Calculated properties

- K$_2$O$_2$ (Cmce, #64): r2SCAN+rVV10 bulk modulus 40 GPa
- K$_2$AgCuCl$_6$ (P2$_1$/c, #14): r2SCAN+rVV10 (remark: the magnetic order is undecided) largest atomic moment 0.09 μB, magnetisation 0.01 T, size of the spin polarisation at Fermi level 21 %, lead of parallel spins over the best other order 2 meV per magnetic atom
- cubic Rb$_2$Te, start: HSE06: GW (G0W0 from HSE06) calculated band gap 3.87 eV [experimental value: Rb2Te (phase not stated): band gap 3.3 eV]
- PbS (I4mm, #107): PBE density 6.42 g/cm³, cohesive energy 3.36 eV/atom [experimental value: PbS (Fm-3m): cohesive energy 570 kJ/mol (heats of formation); PbS (phase not stated): density 7500 kg/m³ (cubic)]
- Ti$_6$Hg$_2$B (P-3m1, #164): r2SCAN volume 16.8 Å³ per atom
- CsFe$_2$F$_7$ (Pmc2$_1$, #26), transition: Néel: r2SCAN+U fit to orders mean-field Néel temperature by the fit to orders 475 K, Curie-Weiss temperature by the fit to orders -503 K, magnon bandwidth by the fit to orders 49 meV, magnon speed by the fit to orders 18.0 km/s
- Fe2TaGa (Fm-3m): r2SCAN calculated band gap 0.00 eV
- LaFeSnH (P4/nmm, #129): r2SCAN formation energy -0.49 eV per atom
- Os$_2$VSi (Fm-3m, #225): PBE volume 13.3 Å³ per atom
- CuCrSe2 (R3m): r2SCAN volume 19.1 Å³ per atom [experimental value: volume 18.89 Å³/atom (diffraction)]
- NbS3 (P21/m): r2SCAN+rVV10 exfoliation energy 25.2 meV/Å²
- FeCo$_2$Be (P4/mmm, #123): r2SCAN shear modulus 120 GPa, Young's modulus 301 GPa
- Lu$_5$Au$_2$Te$_2$ (Cmce, #64): r2SCAN+rVV10 density 11.23 g/cm³, energy above competing phases -38 meV/atom, cohesive energy 5.03 eV/atom, states at Fermi level 0.76 per eV per atom
- NdO$_5$H$_7$ (P2$_1$2$_1$2$_1$, #19): a learned potential, on a structure that the potential relaxed and DFT didn't volume by a learned potential, on a structure that it relaxed and DFT didn't 8.88 Å³ per atom, formation energy by a learned potential, on a structure that it relaxed and DFT didn't -1.602 eV per atom, energy above rivals by a learned potential, on a structure that it relaxed and DFT didn't 62 meV per atom
- Cs7Co3O10 (P1): r2SCAN+U volume 24.0 Å³ per atom
- Lu2MgGe2 (P4/mbm): r2SCAN shear modulus 65 GPa, Young's modulus 155 GPa
- stibnite Sb$_2$S$_3$ (Pnma, #62): r2SCAN+D4 density 4.53 g/cm³, energy above competing phases -65 meV/atom [experimental value: density 4.6 g/cm³ (orthorhombic)]
- Na$_3$VO$_4$ (P-43n, #218): HSE06 calculated band gap 5.40 eV
- GdZnBr5 (P4/n): r2SCAN+rVV10 net magnetic moment 0.00 μB per atom
- LaBi$_2$O$_4$Br (P4/mmm, #123): HSE06 calculated band gap 2.08 eV
- CsCu2AuF8 (C2/m): r2SCAN largest atomic moment 0.74 μB, magnetisation 0.00 T, lead of parallel spins over the best other order -55 meV per magnetic atom
- BeGa2O4 (Pm): HSE06 calculated band gap 4.23 eV
- K$_2$AgZnF$_6$ (I4/m, #87): r2SCAN+rVV10 volume 14.4 Å³ per atom
- PaUV (P63/mmc): PBE density 15.32 g/cm³, energy above competing phases 71 meV/atom, cohesive energy 6.13 eV/atom, states at Fermi level 1.93 per eV per atom